Calculated properties

Within DFT (LDA), CO2 (space group Pa-3) is found to have a formation energy from the elements of -1.44 eV per atom.

GaAl4As3N2 (space group R3m) was studied in DFT-PBEsol, where its DOS near EF (about ±0.2 eV) equals 0.103 states/eV per atom, its Hill shear modulus equals 35.57 GPa, its aggregate Young's modulus Y (VRH) equals 94.26 GPa, its C11 equals 127.7 GPa, its C12 equals 69.76 GPa and its C13 equals 53.87 GPa.

Within mBEEF, ScNbO4 (space group C2/m) is found to have a theoretical direct gap Eg,dir of 4.194 eV. In experiments on ScNbO4 (monoclinic wolframite-type, P2/c), the band gap is 4.8 eV (powder, UV-vis diffuse reflectance).

15R-ZnS (space group R3m) ([11-20] axis strained uniaxially by +2.4%) was studied in Stillinger-Weber (force field), where its atomic volume equals 19.9 Å³ per atom. When unstrained ZnS (15-layer polytype, R3m) is measured, the volume is 19.85 Å³/atom (diffraction).

Within BEEF-vdW, SeAsPO6F2 (space group P3) is found to have a formation energy from the elements of -1.44 eV per atom.

orthorhombic perovskite SrPbO3 was studied in DFT-PBEsol (remark: doubtful), where its static dielectric constant κ equals 23.9.

V4SnB2Se (space group P-6m2) was studied in MS2 (remark: doubtful: it includes the strain energy of another functional's geometry), where its formation energy from the elements equals -0.42 eV per atom.

Within DFT (LDA), Mg2AuCu (space group Fm-3m) is found to have a C44 of 69.08 GPa and a ν_VRH of 0.338.

MgSeO4 (space group I-4) (+0.75% equibiaxial strain in (001)) was studied in DFT-r2SCAN, where its lowest zone-center optical phonon frequency (negative if imaginary) equals 99.61 1/cm, its direction-averaged optical dielectric constant equals 2.104, its n∞ (orientational average) equals 1.451 and its double refraction (ne − no) equals 0.002.

Within DFT (LDA), rock-salt GaN (space group Fm-3m) (+3% biaxial strain in the (110) plane) is found to have an E_strain of 27.56 meV per atom and a direction-averaged in-plane stress σip (positive for tension) of 14.90 GPa.

GaO (space group Immm) was studied in DD-PBE0, where its theoretical direct gap Eg,dir equals 3.419 eV.

Within rVV10, PbBrI (space group R-3m) (2 GPa) (remark: without LO-TO splitting) is found to have a highest phonon wavenumber at q = 0 (without LO–TO splitting) of 145 1/cm.

Within MEAM (force field), CrMn2Ni (space group P4/mmm) (+1.5% uniaxial strain along [100], other dimensions held) (remark: without LO-TO splitting) is found to have a highest phonon wavenumber at q = 0 (without LO–TO splitting) of 285 1/cm.

Within DFT-r2SCAN, KRbLi2ZrTe4 (space group P2) is found to have a lowest zone-center optical phonon frequency (negative if imaginary) of 30.35 1/cm.

Sc2CuAgSn2S6 (space group Cm) was studied in DFT-r2SCAN, where its theoretical band gap Eg equals 1.03 eV.

Ga2Al4P3As3 (space group P3m1) was studied in PET-MAD-S 1.6 (machine-learned potential) (remark: without LO-TO splitting), where its highest phonon wavenumber at q = 0 (without LO–TO splitting) equals 459 1/cm.

Within DFT-r2SCAN, auricupride (AuCu3) (remark: without LO-TO splitting) is found to have a highest phonon wavenumber at q = 0 (without LO–TO splitting) of 216 1/cm.

Within DFT-r2SCAN, InHgBi2As2 (space group Pm) (on the lattice of CdHgBi2As2) (remark: doubtful: this method may have relaxed the cell to another structure than the given one) is found to have a DOS near EF (about ±0.2 eV) of 0.446 states/eV per atom.

Within DFT-HSE06, InAl2As3 (space group Imm2) (2 GPa) is found to have a theoretical direct gap Eg,dir of 2.110 eV.

Within AM05, Ti2NbCu (space group Fm-3m) is found to have a theoretical band gap Eg of 0.00 eV.

Al3SbS4Se2 (space group Cm) was studied in vdW-DF3-opt1, where its atomic volume equals 25.2 Å³ per atom.

Within HISS, ordered Al0.5In0.5Pt (space group Cmcm) (keeping the MgPt2In lattice) is found to have a theoretical band gap Eg of 0.00 eV.

wurtzite ZnTe (space group P63mc) was studied in DFT-PBEsol (remark: doubtful), where its direction-averaged optical dielectric constant equals 8.767 and its n∞ (orientational average) equals 2.961. Experimentally, ZnTe (F-43m) has an electronic permittivity of 7.28 (300 K). Experimentally, ZnTe (cubic, point group -43m, F-43m) has a refractive index of 3.06 (single crystal, at 589 nm).

Within r2SCAN+D4, SrBi2S4 (space group Cmcm) is found to have an atomic volume of 26.0 Å³ per atom.

half-Heusler ScAuSn (3 GPa) was studied in DFT-PBEsol, where its lowest zone-center optical phonon frequency (negative if imaginary) equals 161.5 1/cm, its average κL at 300 K equals 13.64 W/mK and its average κL at 300 K (isotopically pure) equals 13.79 W/mK. Experimentally, ScAuSn (F-43m) at ambient pressure has a thermal conductivity of 11 W/(m K) (polycrystal, 295 K, less the electrons' part, flash diffusivity with Dulong-Petit heat capacity).

AgAu2 (space group C2/m) was studied in SevenNet-l3i5 (machine-learned potential), where its lowest zone-center optical phonon frequency (negative if imaginary) equals 58.82 1/cm.

Within PET-OMat-S (machine-learned potential), Ge2N2O (space group Cmc21) is found to have an atomic volume of 14.3 Å³ per atom. In the lab, it shows a volume of 13.68 Å³/atom (diffraction).

Within DFT-r2SCAN, PtNiGe2Si2 (space group R-3m) (+2.4% uniaxial strain along [0001]) (remark: without LO-TO splitting) is found to have a highest phonon wavenumber at q = 0 (without LO–TO splitting) of 289 1/cm.

GaAl5PAs5 (space group P3m1) (-2.4% equibiaxial strain in (0001)) was studied in GFN1-xTB (tight binding), where its atomic volume equals 21.2 Å³ per atom.

Within DFT-r2SCAN, Hf2Ti3VIn2C2 (space group Fmmm) is found to have a ρ_calc of 8.415 g cm⁻³, a nearest-neighbor distance averaged over all atoms of 2.287 Å, a unit-cell parameter a of 8.232 Å, a unit-cell parameter b of 8.579 Å, a lattice constant c of 8.999 Å and a mean bond length at the Ti site for 2-fold coordination of 2.132 Å.

In3Al2N2Sb3 (space group R3m) was studied in DFT-r2SCAN, where its theoretical band gap Eg equals 0.00 eV.

NiTe5 (space group Cmmm) (1.5 GPa) was studied in DFT (LDA), where its DOS near EF (about ±0.2 eV) equals 0.464 states/eV per atom.